revPBE run on Ni2AlFe (P4/mmm), +3% uniaxial strain along [001] finished: total magnetic moment per atom = 0.87 μB per atom
DFT-PBEsol run on AlLu2ScO6 (P-6m2) finished: calculated band gap = 2.83 eV
DFT-PBE run on Mn6IrNiN2 (P4/mmm), at 2.5 GPa finished: atomic volume = 10.4 Å^3/atom
r2SCAN0 run on Ta2AgLiO6 (R3) finished: calculated band gap = 4.64 eV
DFT-PBEsol run on AuSbO2 (R-3m), 2.5 GPa finished: cell parameter a = 3.554 angstrom, c = 18.23 angstrom, D_calc = 8.759 g/cm^3, mean nearest-neighbour distance = 2.075 angstrom, shortest bond length from O to its first coordination sphere = 2.000 angstrom, largest O–ligand distance in the first coordination shell = 2.000 angstrom
DFT (LDA) run on CdNiPd2 (Pmm2) finished: atomic volume = 14.1 Å^3/atom
DFT-r2SCAN run on InGaO3 (R-3), -0.5% biaxial strain in the (0001) plane finished: electron band mass = 0.21 m₀
PET-OMat-S (machine-learned potential) run on KYO2 (R-3m) finished: atomic volume = 16.4 Å^3/atom
revPBE run on Be (P6_3/mmc), +1.6% equibiaxial strain in (0001) (remark: without LO-TO splitting) finished: ω_max(Γ) = 668 cm⁻¹
DFT-PBE run on ZnMg3S4 (Pm-3m) (remark: without LO-TO splitting) finished: ω_max(Γ) = 299 cm⁻¹
DFT-r2SCAN run on FeLa2NaO6 (R-3) finished: atomic volume = 12.3 Å^3/atom
DFT (LDA) run on Cr2VTe4 (C2/m), -2% biaxial strain in the (001) plane finished: DOS near EF (about ±0.2 eV) = 0.619 states/eV per atom, near-EF spin polarization = 35.79 %, max. atomic spin moment ms = 2.830 μ_B
DFT (LDA) run on perovskite NiKF3 finished: total magnetic moment per atom = 0.00 μB per atom
DFT-PBE run on Ni4SiGe3 (Pm) finished: atomic volume = 13.4 Å^3/atom
WC run on Au (Im-3m) finished: atomic volume = 17.5 Å^3/atom [expt.: Au (Fm-3m): volume 16.96 Å³/atom (diffraction)]
DFT-PBE run on Al finished: atomic volume = 16.5 Å^3/atom [expt.: volume 16.41 Å³/atom (diffraction)]
DFT (LDA) run on Al2GaInN4 (I-4), +1.2% uniaxial strain parallel to [100] finished: static dielectric constant = 9.9
DFT-PBE run on Ni3MgO4 (Pm-3n) (remark: without LO-TO splitting) finished: ω_max(Γ) = 620 cm⁻¹
SCAN run on KAlF4 (I-4m2) finished: electron band mass = 0.58 m₀
PET-MAD-S 1.6 (machine-learned potential) run on InBAsBi (R3m) finished: isotropic shear modulus μ (Hill approximation) = 36.32 GPa, E_VRH = 90.44 GPa, elastic stiffness coefficient c11 = 104.2 GPa, elastic stiffness coefficient c12 = 32.96 GPa, elastic stiffness coefficient c13 = 29.69 GPa, elastic stiffness coefficient c33 = 143.4 GPa
DFT (LDA) run on Fe3MnGe8 (C222), uniaxial [010] strain of +2%, laterally clamped finished: DOS near EF (about ±0.4 eV) = 0.589 states/eV per atom, near-EF spin polarization = -19.68 %, max. atomic spin moment ms = 1.197 μ_B, ΔE vs. the undeformed cell = 4.743 meV/atom, uniaxial stress (tension positive) = 5.581 GPa
DFT-PBE run on PbTe (P6_3/mmc), -3% equibiaxial strain in (0001) finished: atomic volume = 34.8 Å^3/atom [expt.: unstrained PbTe (Fm-3m): volume 29.18 Å³/atom (diffraction)]
DFT-PBE run on RuZrCa2O6 (C2/m) finished: DOS near EF (about ±0.2 eV) = 0.309 states/eV per atom, near-EF spin polarization = -99.87 %, max. atomic spin moment ms = 1.415 μ_B
PET-OMat-S (machine-learned potential) run on ilmenite TiFeO3 (R-3), +3% biaxial strain in the (0001) plane finished: atomic volume = 11.3 Å^3/atom [expt.: unstrained TiFeO3 (R-3): volume 10.53 Å³/atom (diffraction)]